Sc2InGaN4 (P4/mmm), (110) surface, 11.2 Å film / PBEsol / surface energy 1.00 J/m²
Nb$_3$CrS$_6$ (P6$_3$22), neutral vacancy on the Cr sublattice, supercell size: 40 atoms / PBE / density of states within about 0.4 eV of the Fermi level 0.301 states/eV per atom / spin polarisation near the Fermi level 33.53 % / net spin moment of the cell 7.672 μB / largest spin moment on one atom 3.092 μB
ordered Sn$_{0.25}$Si$_{0.25}$Ge$_{0.5}$O$_2$ (P-1) / PBE / electron effective mass 0.24 electron masses
GeSiCSn(11-20) (P3m1), slab thickness = 5.6 Å / PBEsol / work function 4.96 eV
ordered In$_{0.75}$Al$_{0.25}$As (Cm) / PBE+D3(BJ) / calculated band gap 0.00 eV
α-PbO2-type tin(IV) oxide(001) (Pbcn), slab thickness = 7.9 Å / LAK / ionization energy 7.54 eV; vs measured: SnO2 (P42/mnm): ionisation energy = 8.6 eV
magnesium metagermanate ilmenite(0001), slab thickness = 9.2 Å / r2SCAN / ionization energy 6.15 eV
Mo$_4$Nb$_3$ (C2/m) / PBE / shortest distance between two atoms 2.737 Å
MgO (Fm-3m), F substituting for O, 1 in 16 / PBE (remark: doubtful) / net spin moment of the cell 0.000 μB / largest spin moment on one atom 0.000 μB
ordered Sn$_{0.5}$Ge$_{0.25}$Si$_{0.25}$ (P3m1), neutral antisite Sn on the Ge sublattice (next to 1 Si and 3 Sn), 32-atom cell, chemical potentials of the pure elements / RPBE (remark: doubtful: it includes the strain energy of another functional's geometry) / formation energy 0.54 eV
matlockite-type BaFI (P4/nmm), S incorporated on the I sublattice, substitution level 1/8 / SevenNet-l3i5+D3(BJ) (machine-learned potential) / substitution energy 2.00 eV
In2AlP2As (P3m1), (11-20) surface, 6.2 Å film / r2SCAN+D3(BJ) / ionization energy 5.53 eV
beta-trisilicon tetranitride / AM05 (remark: doubtful: it includes the strain energy of another functional's geometry) / formation energy -1.25 eV per atom; vs measured: formation enthalpy = -828 kJ/mol (powder, 298.15 K, fluorine combustion calorimetry)
ZrO2 (Pca21), (100) surface, 5.3 Å film / PBE / ionization energy 7.31 eV
RhTe2 (Pa-3) / r2SCAN / lattice constant a 6.502 Å; vs measured: a = 6.441 Å (pyrite, low-temperature form)
RuIr, (0001) film, about 9 Å thick ({0001} on the underlying hexagonal axes) / LDA / work function 5.77 eV
Y$_3$Si$_2$I (P-3m1) / PBEsol / bulk modulus 50 GPa
HfTiO4 (P-421m), (100) surface, 7.1 Å film / PBE / surface energy 0.93 J/m²
AlGa$_2$N$_2$P (Cm) / MACE-MPA-0 (machine-learned potential) / bulk modulus 106 GPa
HfTiN2 (P4/mmm), (110) surface, 8.8 Å film / PBEsol / density of states within about 0.2 eV of the Fermi level 0.505 states/eV per atom
TaNbC2 (P-6m2), O substituting for C (next to 3 Nb and 2 Ta), 1 in 16 / MACE-MPA-0 (machine-learned potential) / substitution energy -2.04 eV
InCu$_2$ScO$_4$ (P-3m1) / WC (remark: doubtful) / hole mass (harmonic mean over directions) 1.096 m_e
ScVSi2S2 (P4mm), In substituting for Si, 1 in 8 / PBEsol / density of states within about 0.4 eV of the Fermi level 0.471 states/eV per atom / spin polarisation near the Fermi level 12.04 % / largest spin moment on one atom 0.382 μB
CuInO$_2$ (copper indium oxide) (R3m), (11-20)-oriented surface, slab thickness = 3.4 Å / SevenNet-0 (machine-learned potential) / surface energy 0.45 J/m²
Ni$_3$Pt$_2$(001) (C2/m), slab thickness = 12.6 Å / PET-OMat-S (machine-learned potential) / surface energy 2.14 J/m²
Al$_3$Ga$_2$InP$_6$ (Pm) / PBEsol / lattice constant a 5.515 Å / lattice constant b 3.907 Å / lattice constant c 11.74 Å
Cd3Zn3Se3TeS2 (Cm) / PBEsol / electron effective mass 0.09 electron masses
CuAl2-type RhZr$_2$(101), slab thickness = 4.2 Å / r2SCAN+SOC / calculated band gap 0.00 eV; vs measured: bulk RhZr2 (I4/mcm): band gap = 0 eV (a metal, no gap)
AlN (aluminium nitride) (Fm-3m) / r2SCAN (remark: doubtful: it includes the strain energy of another functional's geometry) / formation energy -1.52 eV per atom; vs measured: AlN (hexagonal, P63mc): formation enthalpy = -318 kJ/mol, or -1.648 eV/atom (298 K)
SnCaRb$_2$Cl$_6$ (R3), Tl incorporated on the Rb sublattice (site 1 of 2), substitution level 1/6 / PBE / lattice constant a 7.762 Å / lattice constant c 18.87 Å / mean distance from the doped site to its 6 nearest neighbours 3.322 Å / change in volume per atom -0.141 %
Pb$_2$SnSeTe$_2$ (P-3m1) / HSE06 / calculated smallest direct gap 0.608 eV
CaAl2Si2 (P-3m1), (11-20) surface, 8.3 Å film / PBEsol+D3 / surface energy 1.17 J/m²